Calculated properties

| compound | space group | system | theory | remark | result | lab value |
|---|---|---|---|---|---|---|
| 4H-zinc(II) sulfide | - | +1.6% biaxial strain parallel to (0001) | MACE-MPA-0+D3(BJ) (machine-learned potential) | - | energy relative to the unstrained cell 4.819 meV/atom; mean in-plane stress, positive in tension 2.411 GPa | - |
| PdNi6 | Immm | +1.6% biaxial strain in the (010) plane, other dimensions held | MEAM (force field) | - | energy relative to the unstrained cell 7.208 meV/atom; mean in-plane stress, positive in tension 5.980 GPa | - |
| GaBiSe₂Te | Cm, No. 8 | - | optB88-vdW | - | hole mass (harmonic mean over directions) 0.295 m_e | - |
| BaVSe3 | P63/mmc | no spin | optB88-vdW | doubtful: it includes the strain energy of another functional's geometry | energy relative to the ferromagnetic start 91.04 meV per V atom | - |
| SnGe7Si2 | R3m | - | PET-OMat-S (machine-learned potential) | - | volume 24.3 Å³/atom | - |
| AlIn₃Ga₂N₆ | Pmm2, No. 25 | under 4 GPa pressure | DFT (PBEsol) | doubtful: the gap is so narrow that the bands may be inverted | hole mass (harmonic mean over directions) 0.574 m_e | - |
| Zr4Mo5Fe3 | C2/m | - | PET-OMat-S (machine-learned potential) | - | energy of formation -0.12 eV/atom | - |
| CrMoTe₄ | P-6m2, No. 187 | [11-20], [1-100] shear strain component = +0.75% | vdW-DF-cx | - | net moment 0.34 μB/atom | - |
| GeSi₃O₈ | Fmm2, No. 42 | - | DFT (PBEsol) | - | mean electron mass 0.62 m_e | - |
| GaAl5Sb3As3 | Pm | - | DFT (PBEsol) | - | shortest distance from Ga to its first shell of neighbours 2.508 Å; longest distance from Ga to its first shell of neighbours 2.617 Å | - |
| Ti₃SrBa₂O₉ | P4mm, No. 99 | -1.5% biaxial strain parallel to (100) | MACE-MPA-0 (machine-learned potential) | - | energy relative to the unstrained cell 3.988 meV/atom; mean in-plane stress, positive in tension -3.454 GPa | - |
| Ca₃SiSe | Imma, No. 74 | - | DFT (r2SCAN) | - | density 2.441 g/cm³; mean distance to the nearest neighbour 2.849 Å; lattice constant a 7.419 Å; lattice constant b 11.41 Å; lattice constant c 7.310 Å; mean distance from the Se site to its 6 nearest neighbours 2.880 Å | - |
| MgZnO2 | P3m1 | -0.5% biaxial strain in the (0001) plane | PET-OMat-S (machine-learned potential) | - | volume 12.3 Å³/atom | - |
| Ta₂YLaO₈ | C2, No. 5 | - | DFT (PBEsol) | without LO-TO splitting | top optical phonon 796 cm-1 | - |
| K₂NCl | P-6m2, No. 187 | - | PET-MAD-S 1.6 (machine-learned potential) | - | elastic constant C11 19.38 GPa; elastic constant C12 22.97 GPa; elastic constant C13 3.92 GPa; elastic constant C33 21.43 GPa; elastic constant C44 7.09 GPa | - |
| YNbO4 | P-4m2 | at 1.5 GPa | r2SCAN+rVV10 | - | calculated smallest direct gap 2.604 eV | YNbO4 (C2/c): optical gap 4.4 eV (at an unstated temperature, from Tauc plots of transmittance, on a single crystal) |
| SbGaAlP₃ | P3m1, No. 156 | - | DFT (PBE) | - | energy of formation -0.15 eV/atom | - |
| HgCd₅S₃Se₃ | Cm, No. 8 | +1% biaxial strain parallel to (001) | DFT (PBEsol) | - | lattice constant a 15.74 Å; lattice constant b 4.268 Å; lattice constant c 9.934 Å; density 5.659 g/cm³; mean distance to the nearest neighbour 2.564 Å; shortest distance from Se to its first shell of neighbours 2.618 Å | - |
| Ge₄SSeTe₂ | P1, No. 1 | - | MACE-MPA-0 (machine-learned potential) | doubtful: it includes the strain energy of another functional's geometry | energy relative to the Pm order with 33% unlike pairs 0.702 meV/atom | - |
| GeHf₃O₈ | C2, No. 5 | - | PET-OMat-S (machine-learned potential) | - | volume 27.9 Å³/atom | - |
| InAu | Cmmm, No. 65 | under 6 GPa pressure | DFT (LDA) | doubtful | mean Fermi velocity 13.40 10⁵ m/s | - |
| SnGeS₂ | Cmc2₁, No. 36 | - | rev-vdW-DF2 | - | calculated smallest direct gap 1.001 eV | - |
| gallium(III) nitride | - | - | DFT (PBEsol) | without LO-TO splitting | top optical phonon 678 cm-1 | highest zone-centre phonon 692 cm⁻¹ (300 K, inelastic x-ray scattering) |
| In3GaTeSe3 | P3m1 | at 2 GPa | PET-OMat-S+D3(BJ) (machine-learned potential) | - | volume 27.9 Å³/atom | - |